First-principles data

CH6BF4N3 (R3m) by HSE06+D3 → theoretical band-gap energy 7.4 eV [observed: optical gap 6.42 eV (UV transmission cut-off edge)]
ScPt7 (Fm-3m) by WC (remark: doubtful) → mean density of states in a window of roughly ±0.2 eV centred on EF 1.015 states/eV per atom
α-BeI2 (Ibam) by r2SCAN+D3(BJ) → volume 34 Å3/atom [observed: volume 34.29 Å³/atom (diffraction)]
H4ZnO2F2 (C2/m) by r2SCAN+rVV10 → volume 8 Å3/atom
Ti2MnFePt2Al2 (P-4m2) by MACE-MPA-0 (machine-learned potential) → volume 14 Å3/atom
BaHfP2 (R-3m) by r2SCAN+SOC → ΔEf -1.3 eV atom⁻¹
C4H4N8O2 (P21/c), -1.2% uniaxial strain along [001] by DFT (LDA) → theoretical direct band gap 2.310 eV
SnTiSSe3 (Pm) by vdW-DF2 → theoretical band-gap energy 0.0 eV